anhydrite II (CaSO4), (100)-oriented surface, d_slab = 10.5 Å by PBEsol0 → calculated direct band gap 8.244 eV
Cd1 S1 Se1 Zn1 (P3m1) by r2SCAN → calculated widest band gap in the vicinity of the Fermi level 1.276 eV, calculated E_LUMO − E_HOMO 1.276 eV [experiment: Cd0.5Zn0.5S0.5Se0.5 (wurtzite, P63mc): band gap = 2.45 eV (film, 300 K, optical transmission)]
Br1 K1 (R-3m), S_{Br}, doped at 1 in 16, biaxially strained by -2.4% in the (111) plane by PBE → substitutional energy 3.1 eV
TiReFeCo (P4mm) by PBEsol → calculated Eg 0.0 eV
Mg3 S1 Te2 (P3m1), (11-20)-oriented surface, d_slab = 8.7 Å by r2SCAN → electron affinity (EA) 3.0 eV
MnP-type NiSi by SCAN → density of states N(E) averaged over approximately EF ± 0.2 eV 0.231 states/eV per atom
TiO2, (001) film, about 9 Å thick by HSE06 → E_vac − E_VBM 7.6 eV
Al1 In1 O3 (Cm), V_{In}⁰ (4-fold site), calculated in a cell of 30 atoms by r2SCAN → average outward movement of the atoms coordinating the defect site 0.092 angstrom, largest host-atom relaxation distance 0.311 angstrom
Al1 Ga1 P2 (R3m), (11-20)-oriented surface, d_slab = 5.8 Å by RPBE (remark: doubtful: it includes the strain energy of another functional's geometry) → surface energy 0.8 J/m²
As1 Ga5 P4 (R3m), (11-20)-oriented surface, d_slab = 7.9 Å by r2SCAN → calculated Eg 1.5 eV [experiment: bulk GaP0.8As0.2 (alloy, F-43m): band gap = 2.06 eV (polycrystal, indirect, photovoltaic and luminescence)]
Mg1 S3 Se3 Sn2 Zn3 (P31m) by PET-OMat-S (machine-learned potential) → max. Γ phonon freq. (computed cell) 308.3 cm⁻¹
Ge6 Hf1 Ta2 (C222), (001)-oriented surface, d_slab = 13.7 Å by PBEsol → electron work function 4.3 eV
zinc-blende SiGe, (110)-oriented surface, 21.8 Å film with H-terminated surfaces by rSCAN → E_vac − E_VBM 4.6 eV
B1 N1 (P-6m2), two-dimensional crystal, 1 layer thick by rev-vdW-DF2 → cleavage energy 0.3 J/m²
Cs2 F6 Sn1 (P-3m1), (11-20)-oriented surface, d_slab = 6.3 Å by PBE+D3(BJ) (remark: doubtful: it includes the strain energy of another functional's geometry) → surface energy 0.4 J/m²
CoNi3Si8 (Cmmm), Ge substituting for Si (next to 2 Co, 2 Ni and 6 Si), 6.25% Ge by r2SCAN → density of states N(E) averaged over approximately EF ± 0.4 eV 0.176 states/eV per atom